Calculated properties

According to r2SCAN, YSeF (yttrium fluoroselenide) [R-3m] has a calculated band gap of 3.0 eV.
At the PBEsol level, rock-salt potassium bromide shows a V/N of 35 Å^3/atom. Experiment gives KBr (Fm-3m) a volume of 35.94 Å³/atom (diffraction).
According to SevenNet-0 (machine-learned potential), hcp Y [P63/mmc] has a V/N of 33 Å^3/atom. In experiments on it, the volume is 33.79 Å³/atom (diffraction).
According to PBEsol, AgCuSn [F-43m] has a lowest ω_opt(Γ) (< 0 if imaginary) of 121.4 cm^-1, an electron-phonon interaction constant lambda of 0.351 and an electron mean free path λ (300 K) of 15.07 nm.
At the PBEsol on HSE06 bands + spin-orbit coupling level, B2AsSb [P-4m2] (+1.2% biaxial strain in the (001) plane) shows a directionally averaged hole mobility at room temperature of 1866 cm²/(V s), a μp (∥ strained plane, avg., 300 K) of 1834 cm²/(V s) and a hole drift mobility perpendicular to the plane of strain (T = 300 K) of 1930 cm²/(V s).
According to PBEsol, CdTe (cadmium telluride) (+1.2% biaxial strain in the (001) plane) has a conduction-band effective mass of 0.05 mₑ. Experiment gives unstrained CdTe (zincblende, F-43m) an electron mass of 0.1 m_e (300 K).
At the PBEsol level, GaAl2N3 [I-4m2] shows a V/N of 11 Å^3/atom.
At the rev-vdW-DF2 level, BN (boron nitride) [Fmm2] (-3% biaxial strain in the (010) plane) shows a cell length a of 2.438 Å, a b of 6.556 Å, a unit-cell parameter c of 4.216 Å, a crystallographic density Dx of 2.446 g/cm^3, a mean NN distance of 1.406 Å and a minimum first-shell distance around B of 1.406 Å. As measured, unstrained BN (phase not stated) has a density of 2.25 g/cm³ (300 K).
At the PET-OMAD-S (machine-learned potential) level, CaRu2P2 [I4/mmm] shows a bulk modulus B of 113 GPa.
At the PBEsol level, ordered Ge0.25Si0.75 [P-4m2] shows a G_VRH of 59.24 GPa, a Young's modulus (Voigt–Reuss–Hill average) of 145.0 GPa, an elastic stiffness c11 of 174.7 GPa, an elastic stiffness c12 of 30.89 GPa and an elastic stiffness c13 of 57.71 GPa.
According to PBEsol, Hf2TiCN2 [P-3m1] (on the lattice of Hf2ZrCN2) has a density of states N(E) averaged over approximately EF ± 0.2 eV of 0.364 states/eV per atom, an unscreened plasma energy averaged over polarisation directions of 5.614 eV, a ħω_p,ab of 5.766 eV, a Drude plasma energy ħω_p along the c axis of 5.295 eV, a ρ0λ averaged over transport directions of 9.925 10⁻¹⁶ Ω m² and an in-plane ρλ product of 9.109 10⁻¹⁶ Ω m².
At the PBEsol level, AlAs (aluminum arsenide) (+2.25% uniaxial strain along [111]) shows a bulk modulus B of 68 GPa. When unstrained AlAs (zincblende, F-43m) is measured, the bulk modulus is 77 GPa.
According to PET-OMat-S (machine-learned potential), ordered Na0.5Li0.5Cl [P4/mmm] has a V/N of 20 Å^3/atom.
According to PBE+D3(BJ), BaCO3 [R3m] (remark: doubtful) has a hole conductivity effective mass (directional harmonic mean) of 2.594 mₑ.
At the Stillinger-Weber (force field) level, wurtzite zinc sulfide [P6_3mc] (-3% biaxial strain in the (11-20) plane) shows a strain energy per atom of 13.66 meV/atom and a mean in-plane stress σ∥ (positive = tensile) of -4.159 GPa.
According to PET-MAD-S 1.6 (machine-learned potential), NaCuSi [P6_3/mmc] has a lowest ω_opt(Γ) (< 0 if imaginary) of 58.91 cm^-1.
At the PBEsol level, ordered Al0.5Ga0.5N [P-4m2] shows a crystallographic density Dx of 4.743 g/cm^3, a mean NN distance of 1.914 Å, a cell length a of 3.141 Å, a unit-cell parameter c of 8.851 Å and an average nearest-neighbor distance at the 4-coordinate Al site of 1.899 Å.
According to r2SCAN, Ni2Ga3 [P-3m1] has a density of states N(E) averaged over approximately EF ± 0.2 eV of 0.258 states/eV per atom, an unscreened plasma energy averaged over polarisation directions of 5.539 eV, a ħω_p,ab of 5.949 eV, a Drude plasma energy ħω_p along the c axis of 4.612 eV, a ρ0λ averaged over transport directions of 13.28 10⁻¹⁶ Ω m² and an in-plane ρλ product of 11.65 10⁻¹⁶ Ω m².
At the PBE level, rutile iridium oxide shows a density of states N(E) averaged over approximately EF ± 0.2 eV of 0.473 states/eV per atom.
According to HSE06@PBE, Cd4S3Se [P-43m] has a calculated minimum direct band gap of 1.818 eV.
According to PBEsol, ordered Al0.5Ga0.5P [P-4m2] has a crystallographic density Dx of 3.246 g/cm^3, a mean NN distance of 2.361 Å, an average bond length from Al to its 4 closest atoms of 2.363 Å and an average bond length from Ga to its 4 closest atoms of 2.361 Å.
At the LDA level, TiSiC2 [P3m1] (+1.5% uniaxial strain along [11-20]) shows a V/N of 11 Å^3/atom.
According to MACE-MPA-0 (machine-learned potential), rock-salt scandium arsenide [Fm-3m] (+1.2% biaxial strain in the (001) plane) has a strain energy per atom of 3.608 meV/atom and a mean in-plane stress σ∥ (positive = tensile) of 2.251 GPa.
At the PBE level, Ag (silver) (at 4.5 GPa) shows an average Fermi velocity of 14.35 10⁵ m/s, an unscreened plasma energy averaged over polarisation directions of 9.380 eV and a ρ0λ averaged over transport directions of 8.162 10⁻¹⁶ Ω m². Measurements on Ag (Fm-3m) at ambient pressure find a plasma energy of 9.1 eV (Drude model parameter).